DFT results

1. Sc2AlN3 (#139), +4.5% axial strain in the [001] direction: DFT-PBEsol (remark: doubtful: the gap is so narrow that the bands may be inverted) CBM effective mass 0.18 m₀
2. WSeTe (#160): PBE+D3(BJ) CBM effective mass 0.43 m₀
3. 3C-SiC, ε_biax = -1.2% in the (001) plane: PBEsol+D3(BJ) CBM effective mass 0.27 m₀; vs experimental value: unstrained SiC (3C, F-43m): electron mass 0.32 m_e (conductivity)
4. zinc-blende CdTe (F-43m), at 4 GPa: DFT-PBE CBM effective mass 0.07 m₀; vs experimental value: CdTe (F-43m) at ambient pressure: electron mass 0.096 m_e
5. Al2GaN3 (#71): DFT-PBE CBM effective mass 0.37 m₀
6. cristobalite-type BPO4, ε_biax = +1% in the (100) plane: GLLB-SC CBM effective mass 0.60 m₀
7. cubic CdF2, at 2.5 GPa: PBE+SOC CBM effective mass 0.38 m₀; vs experimental value: CdF2 (Fm-3m) at ambient pressure: electron mass 0.4 m_e
8. antifluorite Li2Se, at 4 GPa: DFT-PBEsol CBM effective mass 0.35 m₀
9. YGaN2 (#115), -3% (001) biaxial strain, out-of-plane dimension fixed: DFT-r2SCAN CBM effective mass 0.25 m₀
10. ZnSiN2 (#160): DFT-PBE CBM effective mass 0.24 m₀
11. ScInAlN3 (P3m1): DFT-PBE CBM effective mass 0.52 m₀
12. 2H-ZnS, -3% strain along the [0001] axis, no transverse cell relaxation: DFT-PBE CBM effective mass 0.18 m₀; vs experimental value: unstrained ZnS (P63mc): electron mass 0.28 m_e (experimental value quoted from Madelung's 1992 compilation)
13. In2AlN3 (#156), constrained to the Ga2AlN3 lattice: AM05 CBM effective mass 0.16 m₀
14. K2PdBr4 (#123), +3% axial strain in the [001] direction: SCAN CBM effective mass 0.77 m₀
15. cubic BAs (F-43m): DFT-r2SCAN CBM effective mass 0.29 m₀
16. w-BN (P63mc): DFT-PBEsol CBM effective mass 0.41 m₀
17. NaN3 (R-3m): DFT (LDA) CBM effective mass 1.36 m₀
18. ordered AlAs0.75P0.25 (#215): DFT-PBEsol CBM effective mass 0.30 m₀
19. cristobalite-type BAsO4, at 2.5 GPa: mBJ CBM effective mass 0.93 m₀
20. Al2PAs (P-4m2): DFT-r2SCAN CBM effective mass 0.30 m₀
21. ordered ZnS0.5Te0.5 (#160), -1.5% strain along the [0001] axis, no transverse cell relaxation: DFT (LDA) CBM effective mass 0.12 m₀
22. TiSiO4 (#119): DFT-PBEsol CBM effective mass 3.59 m₀
23. AlB2N2P (#119), +2.4% (001) biaxial strain, out-of-plane dimension fixed: DFT-PBEsol CBM effective mass 0.36 m₀
24. wurtzite CdSe (P63mc), at 1 GPa: DFT (LDA) CBM effective mass 0.05 m₀; vs experimental value: CdSe (P63mc) at ambient pressure: electron mass 0.13 m_e (mean value)